Formula & Space group & Case & Theory & Remark & Result & experiment \\
\hline
Cu7Si & Fm-3m & - & r2SCAN & - & atomic volume 11.5 Å^3/atom & - \\
CsK$_2$Au$_3$Sb$_2$ & R$\bar{3}$m & - & HSE06 & - & theoretical bandgap energy 1.34 eV & - \\
Fe2Co3 & I4/mmm & - & OFR2 & - & net spin moment 2.13 Bohr magnetons per atom & - \\
Sc2SiTe & R-3m & - & r2SCAN & - & calculated density 4.40 g cm⁻³; energy above the convex hull of competing phases 45 meV per atom; atomization energy per atom 4.82 eV/atom; DOS at E$_F$ 0.15 per eV per atom & - \\
SiSe & Pnma & - & r²SCAN+rVV10 & - & calculated density 4.06 g cm⁻³; energy above the convex hull of competing phases 404 meV per atom; atomization energy per atom 3.73 eV/atom & - \\
Bi$_3$In$_2$Se$_7$I(001) slab & Pnma & - & r²SCAN+rVV10 & - & ionisation energy 5.82 eV & - \\
Zr$_2$GaN & P6$_3$/mmc & - & r2SCAN & - & formation energy per atom -1.27 eV/atom & - \\
monoclinic Sr$_2$SiO$_4$ & - & - & the RPA on formation and cohesion (on r²SCAN's orbitals) & - & cohesive energy E$_{coh}$ from ACFDT-RPA 5.82 eV/atom; compound formation energy from RPA total energies -3.34 eV/atom & formation enthalpy = -2329 kJ/mol (monoclinic) \\
Bi$_5$ScO$_9$ & Cm & - & r²SCAN+rVV10 & - & net spin moment 0.00 Bohr magnetons per atom & - \\
MnVO4 & Imma & - & r²SCAN+DMFT at 600 K, paramagnetic & - & largest instantaneous local magnetic moment along one axis from DMFT 3.89 μB; max. long-lived local moment m$_z$ (DMFT, PM phase) 3.80 μB & - \\
beta-BiI & C2/m & - & HSE06 & - & theoretical direct gap E$_g$^dir 1.25 eV & band gap = 0.09 eV (ARPES) \\
CdVO$_3$ & Pnma & - & r2SCAN & - & theoretical bandgap energy 0.92 eV & - \\
As & I2$_1$3 & - & r²SCAN+rVV10 & - & net spin moment 0.00 Bohr magnetons per atom & - \\
Ba2P7Br & P21/m & - & the RPA on formation and cohesion (on r²SCAN's orbitals) & - & cohesive energy E$_{coh}$ from ACFDT-RPA 3.73 eV/atom; compound formation energy from RPA total energies -0.92 eV/atom & - \\
Ti4GeSb2 & I4/mcm & - & r2SCAN & - & atomic volume 19.0 Å^3/atom & - \\
NbVSnC & P$\bar{3}$m1 & - & r2SCAN & the magnetic order is undecided & net spin moment 0.00 Bohr magnetons per atom & - \\
Heusler Fe$_2$TiAl & - & - & r2SCAN & not an altermagnet & spin polarisation of the current along its most favourable direction 0.00 %; max. AM spin splitting 0.00 eV; average altermagnetic spin splitting 0.000 eV & - \\
Li$_2$AgF$_5$ & C2/m & - & r2SCAN & - & theoretical bandgap energy 0.71 eV & - \\
Fe$_{13}$Co$_3$ & P4/mmm & - & r2SCAN & - & r2SCAN saturation magnetization μ_0M_s 2.50 T & - \\
ZrTa$_2$C$_3$ & P$\bar{3}$m1 & - & r2SCAN & - & formation energy per atom -0.83 eV/atom & - \\
chalcopyrite-type ZnSnP$_2$(102) slab & - & - & r²SCAN+rVV10 & - & specific surface energy 1.01 J/m2 & - \\
LiSrP & P6$_3$/mmc & - & r²SCAN+rVV10 & - & calculated density 3.16 g cm⁻³; atomization energy per atom 3.53 eV/atom & - \\
LaFe$_2$H$_6$ & P6/mmm & - & the RPA on formation and cohesion (on r²SCAN's orbitals) & - & compound formation energy from RPA total energies -0.25 eV/atom & - \\
CaMn$_4$Al$_8$ & I4/mmm & - & r2SCAN & - & shear modulus 68 GPa; E 160 GPa & - \\
V5As3 & P63/mcm & - & r2SCAN & - & atomic volume 14.3 Å^3/atom & - \\
monoclinic AlNbO$_4$(001) slab & - & - & r2SCAN & - & ionisation energy 7.15 eV & - \\
LaMn$_2$GeN & Cmcm & - & r2SCAN & - & net spin moment 0.00 Bohr magnetons per atom & - \\
ScV$_2$Ga$_4$ & I4/mmm & - & r2SCAN & - & bulk modulus 110 GPa & - \\
Zr$_2$ZnAs & P2$_1$/m & - & r2SCAN & - & H$_2$ mass uptake (step 1) 0.31 % & - \\
MoZn$_6$ & Fm$\bar{3}$m & - & r2SCAN & - & bulk modulus 109 GPa & - \\
Li$_4$Ni$_3$Ti$_3$Nb$_2$O$_{16}$ & Cm & - & r²SCAN+U & - & atomic volume 10.8 Å^3/atom & - \\
ZrTiSb & I4/mmm & spin polarization neglected & r2SCAN & - & bulk modulus 123 GPa & - \\